With GAM, we obtain for MnNiAl2 (space group P4/mmm) a net magnetic moment of 0.80 μB/atom. When Ni0.5Mn0.5Al (alloy, Pm-3m) is measured, the saturation moment per atom is 0.385 μB (4 K, vibrating sample magnetometry).

With DFT-PBEsol, we obtain for Sc10MnRu (space group P-1) a formation energy of -0.08 eV/atom.

With DFT-PBEsol, we obtain for Nb4InSnC2 (space group P-6m2) a formation energy of -0.52 eV/atom.

Calculations on BaCrO4 (space group I41/a) with DFT-HSE06 yield a calculated band gap of 4.14 eV. Measurements on BaCrO4 (Pnma) find a band gap of 2.63 eV.